First-principles data

formula  space group  system  functional  remark  result  lab value
HfZrVSe6  P3m1  sheet, 2 layers  PBE+D3(BJ)  -  net magnetization 0.2 Bohr magnetons per atom  -
stishovite (silica)  #136  (101)-oriented surface, film thickness 11.3 Å  BKS (force field)  -  surface energy per unit area 3.7 J/m²  SiO2 (amorphous): mean surface energy = 0.27 J/m² (surface enthalpy)
InTe  -  (110) film, about 11 Å thick  DFT (PBE)  -  computed E_gap 0.0 eV  -
barium zinc oxysulfide  #63  (100)-oriented surface, film thickness 9.8 Å  revTPSS  -  conduction band minimum below the vacuum level 2.3 eV  -
Hf₄Nb₂C₃N₃  #6  neutral niobium vacancy defect (next to 4 C and 2 N), 24-atom cell, chemical potentials of the pure elements  DFT (PBE)  doubtful: it includes the strain energy of another functional's geometry  E_f 3.9 eV  -
gallium nitride  -  film, in (101̄0) orientation,, ca. 8 Å thick, outermost gallium exchanged for scandium  DFT (PBEsol)  -  valence band maximum below the vacuum level 3.7 eV  -
wurtzite CdTe  P63mc  neutral O interstitial, 36-atom cell  HSE03  -  computed largest gap near E_F 1.369 eV; computed energy separation between the highest filled and lowest empty states 1.369 eV  CdTe (P63mc): band gap = 1.47 eV (film, UV-Vis absorption)
Hf4TiN5  I4/mmm  -  PET-MAD-S 1.6 (machine-learned potential)  -  atomic volume 11 Å³/atom  -
SnGe₂Te₃  #8  (010)-oriented surface, film thickness 6.4 Å  DFT (PBE)  doubtful: it includes the strain energy of another functional's geometry  surface energy per unit area 0.3 J/m²  -
Ta₄NbVN₆  #174  -  PET-OMAD-S (machine-learned potential)  -  atomic volume 11 Å³/atom  -
CaMg₂Bi₂  #164  (112̄0)-oriented surface, film thickness 9.5 Å  HSE06@PBE  -  computed E_gap 1.1 eV  -
HfSn₃O₈  #21  neutral tin vacancy defect (site 1 of 2), 36-atom supercell  DFT (r2SCAN)  -  average outward breathing displacement of the defect's nearest neighbours 0.249 angstrom; displacement d_max of the most displaced host atom 0.703 angstrom  -
Al₄GeO₈  #12  (001)-oriented surface, film thickness 22.8 Å  DFT (r2SCAN)  -  conduction band minimum below the vacuum level 4.0 eV  -
BaHgO₂  #166  (112̄0)-oriented surface, film thickness 8.4 Å  DFT (PBE)  -  surface energy per unit area 0.3 J/m²  -
Sr₂SnBiP₂  #99  -  DFT (PBE)  -  D(E) averaged from about 0.4 eV below to about 0.4 eV above E_F 0.289 states/eV per atom; Hill-averaged shear modulus G_H 21.90 GPa; modulus of elasticity (Hill average) 55.86 GPa; elastic stiffness coefficient c11 68.92 GPa; elastic stiffness coefficient c12 42.32 GPa; elastic stiffness coefficient c13 14.47 GPa  -
SrCdSbF  P4/nmm  (100) surface, 8.9 Å film  DFT (PBEsol)  -  conduction band minimum below the vacuum level 2.5 eV  -
In₅GaN₆  #157  (101̄0)-oriented surface, film thickness 5.2 Å  DFT (r2SCAN)  -  average nearest-neighbor distance 2.035 angstrom; vertical distance between the film's topmost and bottommost nuclei 3.655 angstrom; shortest interatomic contact 1.966 angstrom  -
NaS2  I-42d  (110) surface, 3.4 Å film  DFT (PBE)  -  conduction band minimum below the vacuum level 2.9 eV  -
Bi₃SbSeTe₅  #8  (010)-oriented surface, film thickness 8.6 Å  DFT (PBE)  -  average nearest-neighbor distance 2.834 angstrom; vertical distance between the film's topmost and bottommost nuclei 9.194 angstrom; shortest interatomic contact 2.573 angstrom  -
SnBiSbTe4  R3m  sheet, 2 layers  rev-vdW-DF2  doubtful  valence band maximum below the vacuum level 4.9 eV  -
alpha-iron disilicide  -  -  DFT (r2SCAN)  -  D(E) averaged from about 0.4 eV below to about 0.4 eV above E_F 0.312 states/eV per atom  -
TaMoN₂  #164  -  DFT (PBE)  -  atomic volume 11 Å³/atom  -
AgBi₂S₃Br  #11  (010)-oriented surface, film thickness 6.0 Å  PBE+D3(BJ)  -  valence band maximum below the vacuum level 5.7 eV  -
Ga₄SnO₈  #12  chlorine-on-oxygen substitution (next to 1 Ga and 2 Sn), with 6.25% chlorine  DFT (PBEsol)  -  lattice parameter a 12.21 angstrom; unit cell dimension b 3.134 angstrom; lattice parameter c 9.892 angstrom; average distance from the dopant site to its 3 nearest neighbors 2.569 angstrom; change in average atomic volume 3.445 %  -
D022 titanium trialuminide  #139  -  DFT (LDA)  -  atomic volume 15 Å³/atom  -
PtPdCo₂Si₂Ge₂  #6  -  DFT (PBE)  -  D(E) averaged from about 0.4 eV below to about 0.4 eV above E_F 0.333 states/eV per atom; mixing energy relative to PtPdCo₂Si₄ and PtPdCo₂Ge₄ in the Pm structure 24.86 meV atom⁻¹  -
Al4P3As  Amm2  neutral Cu interstitial, 32-atom cell, from the pure elements  DFT (r2SCAN)  -  E_f 2.1 eV  -
Sn₂PtS₃Se₃  #8  -  rVV10  -  lattice parameter a 19.64 angstrom; unit cell dimension b 3.789 angstrom; lattice parameter c 5.728 angstrom; mass density 5.966 g/cm³; average nearest-neighbor distance 2.576 angstrom; β angle of the conventional unit cell 90.27 deg  -
CsRbO₂  #44  -  SevenNet-0 (machine-learned potential)  -  atomic volume 26 Å³/atom  -
Ni2O3  R-3c  (0001) surface, 8.8 Å film  DFT (r2SCAN)  -  net magnetization 0.4 Bohr magnetons per atom  -
Al4PAs3  Amm2  neutral Al vacancy (next to 3 As and 1 P), 32-atom cell, from the pure elements  SevenNet-0 (machine-learned potential)  -  E_f 2.7 eV  -
sodium sulfide  -  film, in (111) orientation,, ca. 11 Å thick, outermost sodium exchanged for silver  PBE+D3(BJ)  -  computed E_gap 0.8 eV  -